Simulation summary

With DFT-HSE06, we obtain for Bi2Mg6Rh (space group P-62m) (remark: doubtful: it includes the strain energy of another functional's geometry) a ΔH_f of -0.37 eV atom⁻¹.
With DFT-PBEsol, we obtain for ordered LaAl0.25Ga0.75 (space group C2/m) a ΔH_f of -0.56 eV atom⁻¹.
Calculations on a 2D slab of ReS4W (space group Pmmn) (1-layer-thick film) with PET-OMat-S (machine-learned potential) (remark: doubtful: it includes the strain energy of another functional's geometry) yield a ΔH_f of -0.59 eV atom⁻¹.
As measured, TiAl (P4/mmm) has a formation enthalpy of -72.81 kJ/mol. With OFR2, we obtain for TiAl (space group I41/amd) (remark: doubtful: it includes the strain energy of another functional's geometry) a ΔH_f of -0.39 eV atom⁻¹.
Calculations on CdCuGaS3 (space group Cm) with r2SCAN+SOC (remark: doubtful: it includes the strain energy of another functional's geometry) yield a ΔH_f of -0.73 eV atom⁻¹.
With DFT-HSE06, we obtain for Al2GaRhSc3Sn2 (space group Amm2) a ΔH_f of -0.81 eV atom⁻¹.
Calculations on CaGe2P2 (space group R-3m) with PET-OMat-S (machine-learned potential) (remark: doubtful: it includes the strain energy of another functional's geometry) yield a ΔH_f of -0.45 eV atom⁻¹.
With PET-OMat-S (machine-learned potential), we obtain for CoRu3Ni2Ga6 (space group I4mm) a ΔH_f of -0.31 eV atom⁻¹.
As measured, Ca3N2 (Ia-3) has a formation enthalpy of -103.2 kcal/mol. Calculations on calcium nitride (Ca3N2) (space group P-3m1) with r2SCAN+D3(BJ) (remark: doubtful: it includes the strain energy of another functional's geometry) yield a ΔH_f of -0.95 eV atom⁻¹.
With r2SCAN+SOC, we obtain for ordered PbS0.2Se0.4Te0.4 (space group Immm) (remark: doubtful: it includes the strain energy of another functional's geometry) a ΔH_f of -0.48 eV atom⁻¹.
Calculations on Au3Cu3Ga (space group P63/m) with BLYP (remark: doubtful: it includes the strain energy of another functional's geometry) yield a ΔH_f of 0.06 eV atom⁻¹.
Calculations on Rb2PdH2 (space group I4/mmm) with PET-OMat-S (machine-learned potential) yield a ΔH_f of -0.24 eV atom⁻¹.